[PBEsol + spin-orbit coupling] SnTaS2 (P6_3/mmc, #194): plasma energy ħω_p = 4.4 eV, Fermi velocity v_F (rms) = 0.67 ×10⁶ m/s, N_↑(E_F) + N_↓(E_F) = 0.33 per eV per atom, electron–phonon coupling constant λ = 0.51, electron–phonon transport coupling constant λ_tr = 0.50, energy below which phonons contribute 50% of the transport coupling constant λ_tr = 12 meV; vs observed: electron–phonon coupling constant = 0.57 (polycrystal, by McMillan's formula, McMillan formula from Tc and Debye temperature)
[DFT (r2SCAN)] AgCuAl2S4 (I-42m, #121): rms displacement of Ag along c at 298 K = 0.140 Å, √⟨u_⊥c²⟩ of Ag at 298 K = 0.150 Å, rms displacement of Cu along c at 298 K = 0.113 Å, √⟨u_⊥c²⟩ of Cu at 298 K = 0.140 Å, rms displacement of Al along c at 298 K = 0.098 Å, √⟨u_⊥c²⟩ of Al at 298 K = 0.092 Å
[r²SCAN + spin-orbit coupling] BaLa2Ti3O10 (Cmcm, #63), n-type carriers: Seebeck coefficient α for a doping density of 1e+18/cm³ at 300 K = -481 μV/K, Seebeck coefficient α for a doping density of 1e+19/cm³ at 300 K = -283 μV/K, Seebeck coefficient α for a doping density of 1e+20/cm³ at 300 K = -93 μV/K, Seebeck coefficient α for a doping density of 1e+21/cm³ at 300 K = -33 μV/K
[r²SCAN+rVV10 and r²SCAN] silicon monosulfide (Cmc2_1, #36): stiffness matrix element C44 = 9.8 GPa, stiffness matrix element C55 = 16.9 GPa, stiffness matrix element C66 = 18.2 GPa
[DFT (r2SCAN)] MgGa2TeO6 (C2/c, #15), calculated at 600 K: frequency at 50% cumulative lattice thermal conductivity for 100 nm grains = 71 1/cm, frequency at 90% cumulative lattice thermal conductivity for 100 nm grains = 218 1/cm
[DFT (r2SCAN)] TiSn7O16 (Immm), at 300 K: κ_L along a = 24 W/mK, b-axis lattice thermal conductivity = 22 W/mK, phonon thermal conductivity parallel to c = 25 W/mK
[r²SCAN+rVV10] W2MoTe4Se2 (P3m1, #156) (remark: has imaginary modes; without LO-TO splitting): ω_max(Γ) = 337 1/cm
[DFT (r2SCAN)] Ti4CO (I4_1md, #109): temperature coefficient of resistance (TCR) at 300 K = 0.44 % per K, volume resistivity at 77 K = 2.7 μΩ cm, resistivity of a 8 nm nanowire along the most favorable of the three axes at 300 K = 33 μΩ cm, current-weighted electron mean free path at 300 K = 6.5 nm, transport relaxation time τ_tr (Drude model, 300 K) = 18 fs, electronic thermal conductivity from the Wiedemann–Franz law at 300 K = 20 W/mK
[HSE06 + spin-orbit coupling] ScInSe3 (Cmc2_1, #36), n-type carriers: Seebeck coefficient α for a doping density of 1e+18/cm³ at 300 K = -541 μV/K, Seebeck coefficient α for a doping density of 1e+19/cm³ at 300 K = -343 μV/K, Seebeck coefficient α for a doping density of 1e+20/cm³ at 300 K = -151 μV/K, Seebeck coefficient α for a doping density of 1e+21/cm³ at 300 K = -23 μV/K
[HSE06 + spin-orbit coupling] Li5TaO5 (C2/m, #12), valence-band holes: Seebeck coefficient α for a doping density of 1e+18/cm³ at 600 K = 813 μV/K, Seebeck coefficient α for a doping density of 1e+19/cm³ at 600 K = 614 μV/K, Seebeck coefficient α for a doping density of 1e+20/cm³ at 600 K = 416 μV/K, Seebeck coefficient α for a doping density of 1e+21/cm³ at 600 K = 223 μV/K
[DFT (r2SCAN)] Y9In3N2 (P-3m1, #164): α_V/3 at 300 K = 11.6 10⁻⁶/K, average linear thermal expansion coefficient between 300 and 1000 K = 12.2 10⁻⁶/K, α_L (full QHA, 300 K) = 12.2 10⁻⁶/K, thermodynamic Gruneisen parameter (300 K) = 1.50, thermal pressure coefficient γ_V at 300 K = 2.4 MPa/K, volumetric expansion from zero-point vibrations relative to the static lattice = 0.44 % of volume
[DFT (r2SCAN)] Li8SnO6 (R-3): mean atomic volume = 9 Å³/atom; vs observed: volume = 8.77 Å³/atom (diffraction)
[DFT (r2SCAN)] BaSbAsO6 (P312, #149) (remark: signs depend on the cell's orientation): piezoelectric stress coefficient e14 = -0.07 C/m2, piezoelectric stress coefficient e22 = 0.25 C/m2
[DFT (r2SCAN)] Zn3Al2S6 (R3, #146) (remark: signs depend on the cell's orientation): piezoelectric stress coefficient e11 = 0.02 C/m2, piezoelectric stress coefficient e14 = 0.03 C/m2, piezoelectric stress coefficient e15 = -0.13 C/m2, piezoelectric stress coefficient e22 = 0.00 C/m2, piezoelectric stress coefficient e31 = -0.13 C/m2, piezoelectric stress coefficient e33 = 0.14 C/m2
[r²SCAN + spin-orbit coupling] TiCoAs (Pnma), electrons (remark: The undoped crystal's own electrons and holes change the coefficient by 10 μV/K or more up to 10²⁰ per cm³ at 300 K, up to 10²¹ at 600 K and up to 10²¹ at 900 K, and the second set's often at heavier doping and lower temperature too. Those values hang on the overlap, and on giving electrons and holes the same relaxation time. r2SCAN can close a real gap. HSE06 gives these bands no gap): Seebeck coefficient α for a doping density of 1e+18/cm³ at 900 K = -8 μV/K, Seebeck coefficient α for a doping density of 1e+19/cm³ at 900 K = -8 μV/K, Seebeck coefficient α for a doping density of 1e+20/cm³ at 900 K = -11 μV/K, Seebeck coefficient α for a doping density of 1e+21/cm³ at 900 K = -34 μV/K
[r²SCAN + spin-orbit coupling] austinite calcium zinc arsenate hydroxide, n-type carriers: Seebeck coefficient α for a doping density of 1e+18/cm³ at 600 K = -474 μV/K, Seebeck coefficient α for a doping density of 1e+19/cm³ at 600 K = -279 μV/K, Seebeck coefficient α for a doping density of 1e+20/cm³ at 600 K = -110 μV/K